Computed values

1. SnZn5S3Se3 (#156): MACE-MPA-0 (machine-learned potential) volume 23.9 Å³ per atom
2. Bi2RuVO6 (P4/mmm), at 8 GPa: PBEsol volume 11.4 Å³ per atom
3. HfVO4 (#4): PET-OMat-S (machine-learned potential) volume 11.5 Å³ per atom
4. InGaNAs (P3m1), +1.2% uniaxial strain along [11-20]: MACE-MPA-0 (machine-learned potential) volume 19.9 Å³ per atom
5. PdNiGeSi (Pmn21): PBE volume 14.5 Å³ per atom
6. GeSc2Te4 (Cccm): PET-OMAD-S (machine-learned potential) volume 28.0 Å³ per atom
7. Au2TaNbS6 (#26): rev-vdW-DF2 volume 21.3 Å³ per atom
8. β′-NbRu, under an applied pressure of 5 GPa: PBEsol volume 15.1 Å³ per atom [measured: NbRu (P4/mmm) at ambient pressure: volume 15.21 Å³/atom (diffraction)]
9. Sr2ZrTiO6 (#87), ε_biax = +1.5% in the (110) plane: PET-OMat-S (machine-learned potential) volume 13.5 Å³ per atom
10. NiAs-type chromium monotelluride, uniaxial [11-20] strain of +2%: MACE-MPA-0 (machine-learned potential) volume 23.4 Å³ per atom [measured: unstrained CrTe (P63/mmc): volume 21.31 Å³/atom (diffraction)]
11. zinc-blende boron phosphide, ε_biax = +2.25% in the (001) plane: r2SCAN+D3(BJ)-ATM volume 12.0 Å³ per atom [measured: unstrained BP (F-43m): volume 11.68 Å³/atom (diffraction)]
12. K2RbBiCl6 (#225), under an applied pressure of 3 GPa: PBEsol volume 32.5 Å³ per atom
13. Mg2Cd2Se3Te (#156): r²SCAN volume 29.3 Å³ per atom
14. ScLaBiTiO6 (#146): CHGNet 0.3.0 (machine-learned potential) volume 13.5 Å³ per atom
15. WMoO2S2 (#187): vdW-DF2 volume 15.8 Å³ per atom
16. BaAl2HfO6 (P4/mmm), at 2.5 GPa: CHGNet 0.3.0 (machine-learned potential) volume 10.5 Å³ per atom
17. PbBrI (P3m1), -0.8% biaxial strain in the (0001) plane: LDA volume 34.5 Å³ per atom
18. HfWO5 (#26): PET-OMat-S (machine-learned potential) volume 17.8 Å³ per atom
19. CsRbCl2 (#164): MACE-MPA-0 (machine-learned potential) volume 40.0 Å³ per atom
20. BaCaTi2O6 (#160): SevenNet-l3i5+D3(BJ) (machine-learned potential) volume 12.4 Å³ per atom
21. Fe2CoNi (Pmm2): EAM (force field) volume 11.4 Å³ per atom
22. GeSi5 (#156): WC volume 20.4 Å³ per atom
23. MnCoNi6 (#123), ε_biax = +1.6% in the (001) plane: SevenNet-0 (machine-learned potential) volume 11.1 Å³ per atom
24. K2PbClF6 (#225): rev-vdW-DF2 volume 21.6 Å³ per atom
25. SiGe (#156), under an applied pressure of 2 GPa: PET-MAD-S 1.6 (machine-learned potential) volume 20.9 Å³ per atom
26. YAl4N5 (#166), ε_biax = +2% in the (10-10) plane: PBE volume 9.9 Å³ per atom
27. Y2Ru3Fe3Si4 (#10): PBEsol volume 14.7 Å³ per atom
28. B3 titanium monocarbide: rev-vdW-DF2 volume 13.1 Å³ per atom [measured: TiC (Fm-3m): volume 10.13 Å³/atom (diffraction)]
29. Mg3Zn4O7 (#160), ordering with R3m symmetry, 43% of pairs unlike: PBE+D3 volume 12.2 Å³ per atom
30. SnGe2SiO8 (Immm), +1.5% uniaxial strain along [001]: SevenNet-0 (machine-learned potential) volume 10.2 Å³ per atom
31. NaHgCrF6 (#102): PBE+U volume 14.7 Å³ per atom
32. HfCl4 (hafnium tetrachloride) (#13): vdW-DF-cx volume 26.9 Å³ per atom [measured: volume 27.35 Å³/atom (diffraction)]